Computed values

At the HSE level, K2SiAs2 (space group Ibam) shows a calculated least direct gap of 2.08 eV.

According to r2SCAN+rVV10, K2NiF4-type Cs2CdCl4 (space group I4/mmm) has a density of 3.74 g/cm³, an energy above competing phases of -2 meV/atom and a cohesive energy of 3.17 eV/atom.

At the r²SCAN level, Ca3S2F2 (space group R-3m) shows a net magnetic moment of 0.00 μB per atom.

According to r²SCAN, Ni2PrP2 (space group I4/mmm) has a volume of 15.0 Å³ per atom.

At the GGA-PBE level, a (01-12)-oriented surface of EuGe2-type SrGe2 shows a work function of 3.34 eV.

At the RPBE level, Rh3LaB2 (space group P6/mmm) (compare: mixture) shows a volume in RPBE of 14.05 Å³ per atom and a formation energy in RPBE of -0.656 eV per atom. Experiment gives it a volume of 13.63 Å³/atom (diffraction).

At the r2SCAN+rVV10 level, Sn2TlI5 (space group I4/mcm) shows a volume of 36.9 Å³ per atom.

At the r²SCAN level, InLiSe2 (space group Pna2_1) shows a net magnetic moment of 0.00 μB per atom.

According to VASP (PBEsol), Si, doped with 10^19.8 cm⁻³ Ga, grown at 1000 °C has a log10 of the holes per cm³ of 19.80, a log10 of the compensating charge per cm³ of 13.8, a log10 of the solubility per cm³ of 20.06 and a supersaturation of -0.0870 eV.

At the GW (G₀W₀@r2SCAN) level, CsLiSO4 (space group Pnma) shows a calculated band gap of 8.94 eV.

At the r²SCAN level, Ir3In2Ga2 (space group P4/mmm) shows a formation energy of -0.37 eV per atom.

At the r²SCAN level, CsAlF4 (space group P-62m) shows a net magnetic moment of 0.00 μB per atom.

At the r2SCAN+rVV10 level, a (311)-oriented surface of TcReZr2 (space group Fm-3m) shows a surface energy of 2.63 J/m².

At the r²SCAN level, a (100)-oriented surface of IrLuSi (space group Pnma) shows a surface energy of 2.05 J/m².

According to r2SCAN+rVV10, the (100) surface of TlBePS4 (space group I-4) has an ionization potential of 6.29 eV.

At the r²SCAN level, Ga2V (space group I4_1/amd) shows a density of 7.19 g/cm³, an energy above competing phases of 104 meV/atom, a cohesive energy of 3.62 eV/atom and a states at Fermi level of 0.38 per eV per atom.